MgCdTe2 (#156), Cl at the Te position (Cl_{Te}) (next to 1 Cd and 3 Mg), sublattice concentration 1/18 by r2SCAN (remark: doubtful: it includes the strain energy of another functional's geometry) → substitutional energy 0.59 eV
PtCs2H3F3 (#42), (110) surface, thickness t = 12.4 Å by HSE06 → theoretical minimum vertical band gap 3.894 eV
W2NbO8 (#38) by r2SCAN (remark: doubtful: it includes the strain energy of another functional's geometry) → ΔE_mix vs. Cmmm W3O8 and Cmmm Nb3O8 -91.24 meV/atom
VLi2O3 (#9) by r²SCANh → largest on-site spin moment 0.834 Bohr magnetons
hcp Cd (#194), substitutional Sn atom (Sn_{Cd}), doped at 1 in 36, biaxially strained by +2% in the (0001) plane by PBE → length of lattice vector a 3.096 angstrom, unit-cell parameter c 5.304 angstrom, doped-site bond distance d_avg, averaged over the 12 nearest neighbours 3.189 angstrom, change in average atomic volume 1.536 %
TaTiO4 (#119), (100) surface, thickness t = 3.9 Å by PBE → net magnetic moment μ 0.09 μ_B/atom
cuprite (Cu2O), Mn at the Cu position (Mn_{Cu}), sublattice concentration 1/32 by PBE+U (remark: doubtful: the moment doesn't fit the electron count, so bands are partly filled on this k-mesh) → net spin magnetic moment per cell 4.25 Bohr magnetons, largest on-site spin moment 4.357 Bohr magnetons
C49 TiSi2 (#63) by PBEsol → heat of formation -0.66 eV per atom; vs experiment: TiSi2 (Fddd): formation enthalpy -170 kJ/mol (give or take 0.029, by high-temperature calorimetry)
CdPbSe2 (#166), (11-20) surface, thickness t = 8.3 Å by RPBE (remark: doubtful: it includes the strain energy of another functional's geometry) → surface energy 0.02 J m⁻²
ScInO3 (R-3), (0001) surface, 9.6 Å film by PBEsol → surface energy 1.22 J m⁻²
Pb3Se2Te (C2/m) by PET-MAD-S 1.6 (machine-learned potential) → average volume per atom 31.5 Å³ per atom
D024 Ni3Ti, (0001) surface, thickness t = 6.2 Å by PBEsol (remark: doubtful) → density of electronic states g(E) within roughly 0.2 eV on either side of the Fermi level 0.822 states/eV per atom
Ti3CN2 (#164), neutral Ti vacancy defect (Vac_{Ti}) (next to 3 C and 3 N), pure-element reservoirs, 24-atom supercell by TPSS (remark: doubtful: it includes the strain energy of another functional's geometry) → defect formation enthalpy ΔHf 5.63 eV
Pb2RbPBr2 (#187), Se at the Br position (Se_{Br}), with 25% selenium by PBE (remark: doubtful) → net spin magnetic moment per cell 0.183 Bohr magnetons, largest on-site spin moment 0.063 Bohr magnetons
NiPdGe (#129), (001) surface, thickness t = 18.9 Å by PBE → density of electronic states g(E) within roughly 0.2 eV on either side of the Fermi level 0.183 states/eV per atom
η2-CuAl, (100) surface, thickness t = 18.9 Å by PBE → average nearest-neighbor distance ⟨dNN⟩ 2.473 angstrom, film thickness measured between the outermost atomic centers 17.35 angstrom, minimum interatomic distance 2.410 angstrom
Pd2Pt2TeSe3S4, sheet by HSE06@PBE → theoretical electronic band gap 2.02 eV
SnTaSe2S2 (#6), atomically thin sheet, 1L nanosheet by PBE+D3(BJ) → cleavage energy Ecl 0.39 J m⁻²
AgPt (#187), (11-20) surface, thickness t = 4.2 Å by PBEsol+SOC → WF 4.73 eV
GeBi2Te4 (#160), atomically thin sheet, 1L nanosheet by rVV10 → theoretical electronic band gap 0.29 eV; vs experiment: bulk GeBi2Te4 (R-3m): band gap 0.2 eV
ZrNiF6 (#225), Al at the Ni position (Al_{Ni}), sublattice concentration 1/4 by PBE → theoretical maximum gap around the Fermi energy 1.264 eV, theoretical occupied-unoccupied gap 0.000 eV
BeCo2Si (Fm-3m), neutral Co-on-Be antisite, 32-atom cell, from the pure elements by PBEsol → defect formation enthalpy ΔHf 1.94 eV
TaBiSe4 (#187), Mg at the Bi position (Mg_{Bi}), doped at 1 in 4, biaxially strained by -1.5% in the (0001) plane by PBE+D3(BJ) → substitutional energy -1.61 eV
MgBi2O6 (P42/mnm), (100) surface, 4.9 Å film by r2SCAN → surface energy 1.16 J m⁻²
ZrTaSe4 (#15), Al at the Zr position (Al_{Zr}), with 16.7% aluminum by rev-vdW-DF2 → density of electronic states g(E) within roughly 0.4 eV on either side of the Fermi level 0.373 states/eV per atom
AlGaHgO4 (#160), (11-20) surface, thickness t = 4.7 Å by LDA → theoretical electronic band gap 1.76 eV
Hf2AgLaO6 (#31), neutral Ag vacancy defect (Vac_{Ag}), 40 atoms per supercell by r2SCAN → net spin magnetic moment per cell 1 Bohr magnetons, largest on-site spin moment 0.146 Bohr magnetons
Hf2Te3S3, atomically thin sheet, biaxially strained in-plane by +1% by r2SCAN (remark: doubtful) → WF 4.89 eV
HfTiSi4 (Amm2) by PBEsol → average volume per atom 14.9 Å³ per atom
Li2AgSn2, (001) film, about 10 Å thick (on the ordered crystal's own axes), with Na for the outermost Li by PBEsol → average nearest-neighbor distance ⟨dNN⟩ 2.794 angstrom, distance between the outermost atomic planes 9.254 angstrom, minimum distance d_min from a substitution site to any atom in the rest of the slab 3.133 angstrom
2H-WS2 (P63/mmc), neutral S interstitial, 24-atom cell by PBE0 → theoretical maximum gap around the Fermi energy 2.179 eV, theoretical occupied-unoccupied gap 2.179 eV; vs experiment: undoped WS2 (P63/mmc): band gap 1.4 eV (indirect, bulk)
Ga2TeSe (#164) by PET-OMat-S+D3(BJ) (machine-learned potential) → second-order elastic constant C44 8.97 GPa